HSE06 run on Ag3CsS2 (C2/m) finished: computed Eg (direct) = 1.33 eV
HSE06 run on δ-aluminium oxide hydroxide (Pmn21) finished: computed Eg (direct) = 7.89 eV, calculated density = 3.53 g/cm3, decomposition energy ΔEd (compound minus competing phases) = 38 meV/atom [expt.: density = 3.533 g/cm³ (δ)]
HSE06 run on BaSiB2O6 (P1) finished: computed Eg (direct) = 7.70 eV
optB86b-vdW run on Lu2ZrO2I4 (P3m1) finished: computed Eg (direct) = 0.25 eV
HSE06 run on ReNbO6 (R3) finished: computed Eg (direct) = 3.07 eV
HSE06 run on ordered K0.5Na0.5BeF3 (P-1) finished: computed Eg (direct) = 8.99 eV
HSE06 run on AgIn5Te8 (P-42m) finished: computed Eg (direct) = 1.10 eV [expt.: AgIn5Te8 (alloy, I-42m): band gap = 0.99 eV (UV-vis absorption)]
HSE06 run on LiHCl2 (Pmn21) finished: computed Eg (direct) = 7.51 eV
HSE06 run on Li11Si6As5Te22 (C2) finished: computed Eg (direct) = 0.99 eV
HSE06 run on GaPH2I2 (C2221) finished: computed Eg (direct) = 3.66 eV
HSE06 run on Li2WO6Te (P31c) finished: computed Eg (direct) = 4.57 eV
HSE06 run on FeTeS (P213) finished: computed Eg (direct) = 1.70 eV
r²SCAN run on ScPbNaS3 (Imm2) finished: computed Eg (direct) = 2.13 eV
HSE06 run on MnSbS2Cl (Pnma) finished: computed Eg (direct) = 2.67 eV, computed E_gap with SO coupling = 2.45 eV
r2SCAN+rVV10 run on InBaTeF (P4/nmm) finished: computed Eg (direct) = 0.73 eV
HSE06 run on MgLa2BaO5 (I4/mcm) finished: computed Eg (direct) = 5.00 eV
HSE06 run on ZrCsSCl7 (P1) finished: computed Eg (direct) = 4.05 eV
HSE06 run on K3Sn2O3Br (P-3m1) finished: computed Eg (direct) = 3.18 eV
HSE06 run on Zn2SrSb2 (P-3m1) finished: computed Eg (direct) = 0.33 eV, calculated density = 5.58 g/cm3, decomposition energy ΔEd (compound minus competing phases) = -57 meV/atom [expt.: band gap = 0.27 eV (polycrystal, thermal gap from the Seebeck maximum)]
r²SCAN run on TaIO5 (Pma2) finished: computed Eg (direct) = 2.36 eV
HSE06 run on Cu3La3P4 (I-43d) finished: computed Eg (direct) = 1.00 eV
HSE06 run on Bi4O7 (Pna21) finished: computed Eg (direct) = 2.31 eV, computed E_gap with SO coupling = 2.21 eV [expt.: Bi4O7 (P-1): band gap = 1.89 eV (optical gap quoted from earlier work), band gap = 1.82 eV (powder, UV-vis diffuse reflectance)]
r²SCAN run on ordered K0.5Na0.5AlO2 (I-4) finished: computed Eg (direct) = 4.60 eV
HSE06 run on spinel In5CuS8 finished: computed Eg (direct) = 1.16 eV [expt.: In5CuS8 (alloy, Fd-3m): smallest direct gap = 1.62 eV (300 K, photoresponse edge of a surface barrier)]
HSE06 run on CrHgRbO4 (C2/m) finished: computed Eg (direct) = 3.36 eV
HSE06 run on Na3HSe2 (R3c) finished: computed Eg (direct) = 2.87 eV
HSE06 run on RaLiCl3 (I4/mcm) finished: computed Eg (direct) = 6.07 eV
r²SCAN run on InPS4 (I-4) finished: computed Eg (direct) = 2.93 eV [expt.: band gap = 3.44 eV]
HSE06 run on AlNaSe2 (I-42d) finished: computed Eg (direct) = 3.68 eV
HSE06 run on Bi2Zn5S8 (P-4m2) finished: computed Eg (direct) = 1.11 eV
HSE06 run on GeF2 (germanium(II) fluoride) (Pnma) finished: computed Eg (direct) = 5.49 eV
HSE06 run on double perovskite barium samarium tantalate (I4/m) (remark: 4f levels left out) finished: computed Eg (direct) = 5.14 eV